A (101)-oriented surface of tetragonal Si1 Zr2 in #140 (film 10.3 angstroms in thickness) was studied in DFT (PBEsol), where its surface energy equals 2.19 J/m².
Nb at the Mo position (NbMo) in triclinic Mo1 S6 W2 in #1 (sublattice concentration 1/4) was studied in PBE+D3(BJ), where its lattice constant a equals 3.174 Å, its lattice constant b equals 6.221 Å, its lattice constant c equals 8.405 Å, its mean distance from the doped site to its 6 nearest neighbours equals 2.443 Å and its change in volume per atom equals -0.217 %.
Within rigid-ion Morse (force field), anatase-type ZrO2 in I41/amd is found to have a volume of 14.2 Å³ per atom. As measured, ZrO2 (P21/c) has a volume of 11.73 Å³/atom (298 K, diffraction).
Pb2ZrTiO6 in Amm2 was studied in r2SCAN meta-GGA (remark: doubtful), where its mean electron mass equals 1.06 electron masses.
A (100)-oriented surface of tetragonal Ga1 In3 Te4 in #121 (film 4.1 angstroms in thickness) was studied in DFT-LDA, where its electron affinity equals 4.68 eV.
A (110)-oriented surface of cubic Cr1 Cs1 Li1 O4 in #216 (film 8.7 angstroms in thickness) was studied in PBE0 (remark: doubtful), where its theoretical band gap equals 4.26 eV.
Within HSE06@PBE, a sheet of trigonal In2 S1 Se1 in #156 (2 layers thick) is found to have a theoretical band gap of 1.92 eV.
A (100)-oriented surface of orthorhombic Cu2 Mg2 Sb1 Sn1 in #31 (film 4.3 angstroms in thickness) was studied in DFT (PBEsol) (remark: doubtful: the k-mesh, or the interpolation on it, may be too coarse), where its work function equals 4.19 eV.
Within SCAN, a sheet of hexagonal B1 N1 in #187 (2 layers thick) (remark: doubtful) is found to have an electron affinity of 1.14 eV. In experiments on B1 N1 (cubic, F-43m), the electron affinity is -0.3 eV.
Within DFT (PBE), a (11-20)-oriented surface of CuPt-ordered InAlP2 in #160 (film 10.0 angstroms in thickness) is found to have an electron affinity of 4.36 eV.
Within DFT (PBEsol), a (001)-oriented surface of Ni (film 13.9 angstroms in thickness) is found to have a net moment of 0.62 μB per atom.
Within PET-OMat-S (machine-learned potential), a neutral In-on-P antisite in In2PAs in P-4m2 (32-atom cell, from the pure elements) is found to have a defect formation energy of 2.04 eV.